Within optB86b-vdW, MgFeSn2O6 [R3] is found to have a magnetic moment of 0.4 μB per atom. Within EAM (force field), Co₂MoNi [I4/mmm, No. 139] (remark: doubtful: it relaxed to a cell whose proportions differ from the given one's by over 8%) is found to have a lowest optical phonon frequency at Γ (imaginary shown as negative) of 140.3 cm-1. In₃Rh₄Sc [Pmmm, No. 47] was studied in MS-PBEl, where its N(E) within ~0.2 eV of EF equals 0.286 states/eV per atom. KNbSe₂ [P6₃/mmc, No. 194] was studied in SG4, where its calculated band gap Eg equals 0.7 eV. GaSF [Amm2] was studied in r2SCAN+D3(BJ) (remark: doubtful: it relaxed to a cell whose proportions differ from the given one's by over 8%), where its calculated min. direct gap equals 2.599 eV. Within PBEsol+SOC, Au₃Mn₅ [P4/mmm, No. 123] (remark: not the ground state) is found to have a N(E) within ~0.2 eV of EF of 0.729 states/eV per atom, a maximum atom-resolved spin moment of 3.710 μB and a maximum absolute local orbital moment of 0.032 μB. ordered MnP₀.₂₅As₀.₇₅ [Pm, No. 6] (ε_[001] = +1.2%, uniaxial) was studied in PBEsol+DMFT, where its maximum long-time d-shell magnetic moment in the paramagnetic phase equals 1.470 μB, its max. instantaneous d moment equals 2.338 μB and its quasiparticle mass enhancement equals 2.971. bismuth oxysulfide [Pnnm, No. 58] (biaxially strained by +1.5% in the (100) plane) was studied in rSCAN, where its me* equals 0.22 mₑ. CoFeV₂ [P4/mmm, No. 123] was studied in LDA, where its N(E) within ~0.2 eV of EF equals 1.501 states/eV per atom, its avg. Fermi velocity vF equals 1.985 10⁵ m/s, its spin polarization near EF equals 41.31 % and its maximum atom-resolved spin moment equals 1.068 μB. Within HISS+SOC, 2H-TaS2 [P63/mmc] (remark: doubtful: it includes the strain energy of another functional's geometry) is found to have a total-energy difference E − E_P42/mnm of -195.9 meV atom⁻¹. BiSbSc₂Ti₂ [I4mm, No. 107] was studied in PBEsol, where its formation energy equals -0.6 eV per atom. Within PBEsol, Co₄FeTi [F-43m, No. 216] (remark: doubtful) is found to have a density of 8.176 g/cm3, a nearest-neighbor distance averaged over all atoms of 2.430 Å, an a of 6.509 Å and an average of the 16 shortest interatomic distances from the Ti site of 2.729 Å. Within HSE06, CoRuSb₂Ti₂ [R3m, No. 160] (in the unit cell of Ti₂FeCoSb₂) is found to have a N(E) within ~0.2 eV of EF of 0.558 states/eV per atom. Ta2ReTe3S3 [Cm] was studied in r2SCAN+D3(BJ), where its average of the 10 shortest interatomic distances from the Re site equals 2.815 Å. Zr3Se2 [I4/mmm] was studied in GFN1-xTB (tight binding) (remark: doubtful: it relaxed to a cell whose proportions differ from the given one's by over 8%), where its volume per atom equals 24 Å3/atom. carbon dioxide-III [Cmce, No. 64] (uniaxial [100] strain of +2.4%, laterally clamped) was studied in PBEsol+D3, where its hole effective mass mh* harmonically averaged over directions equals 2.721 mₑ. Mn2FeCoNi2 [P3m1] (on the lattice of Mn2FePtNi2) was studied in LDA, where its N(E) within ~0.2 eV of EF equals 1.198 states/eV per atom, its spin polarization near EF equals -65.15 % and its maximum atom-resolved spin moment equals 3.420 μB. AlB₅N₆ [P3m1, No. 156] (at a pressure of 9 GPa) was studied in PBEsol, where its volume per atom equals 6 Å3/atom. Within SCAN0, CrRbSe₂ [R-3m, No. 166] (parallel (FM) spin order) is found to have a magnetic moment of 0.8 μB per atom. Within LDA, Fe₆InSi [P-6m2, No. 187] is found to have a magnetic moment of 1.5 μB per atom. Within PET-OMAD-S (machine-learned potential), CdCu₃GaMg [P6₃mc, No. 186] is found to have a polycrystalline shear modulus in the Voigt-Reuss-Hill approximation of 49.87 GPa, a Young's modulus (Voigt–Reuss–Hill average) of 127.9 GPa, a second-order elastic constant C11 of 166.3 GPa, a second-order elastic constant C12 of 60.85 GPa, a second-order elastic constant C13 of 60.83 GPa and a second-order elastic constant C33 of 184.6 GPa. AlCu₃S₄ [I-42m, No. 121] was studied in MACE-MPA-0 (machine-learned potential), where its polycrystalline shear modulus in the Voigt-Reuss-Hill approximation equals 24.94 GPa, its Young's modulus (Voigt–Reuss–Hill average) equals 67.43 GPa, its second-order elastic constant C11 equals 93.72 GPa, its second-order elastic constant C12 equals 66.77 GPa, its second-order elastic constant C13 equals 67.09 GPa and its second-order elastic constant C33 equals 94.43 GPa. FeMnSn [Pnma, No. 62] (biaxially strained by -3.6% in the (001) plane) was studied in r²SCAN, where its N(E) within ~0.4 eV of EF equals 0.583 states/eV per atom, its spin polarization near EF equals -32.70 % and its maximum atom-resolved spin moment equals 3.201 μB. Within OFR2, CrCsO₈S₂ [P-3, No. 147] is found to have a magnetic moment of 0.2 μB per atom. Experiment gives it a saturation moment per atom of 0.25 μB (powder, 1.8 K, magnetisation against field).